Calculated properties

BaSrBi2B2S8 in Cm by B3PW91 → calculated E_gap 3.07 eV
K2PdC2 in P-3m1 by GW (G0W0@HSE06) → calculated E_gap 2.69 eV; vs experimental value: optical gap 2.55 eV (at the absorption edge's inflection point, at an unstated temperature, by diffuse reflectance, on a powder)
ordered In0.2Ga0.8P0.4As0.6 in R3m, under an applied pressure of 1 GPa by HSE06 → calculated E_gap 1.50 eV
SrO2 in C2/c, under an applied pressure of 7.5 GPa by DD-RSH-CAM → calculated E_gap 6.57 eV
NiAu8 in I4/mmm by HSE03 → calculated E_gap 0.00 eV
Ca2InSbO6 in C2/m, under biaxial strain of +1.6% in the (100) plane, other dimensions fixed by RS-DDH → calculated E_gap 4.35 eV; vs experimental value: unstrained Ca2InSbO6 (P21/c): band gap 4.5 eV (powder, diffuse reflectance)
ZrNbO4F in P2221 by HSE06 → calculated E_gap 4.80 eV
K2ThSnSe4 in P2/m by PBEsol → calculated E_gap 1.17 eV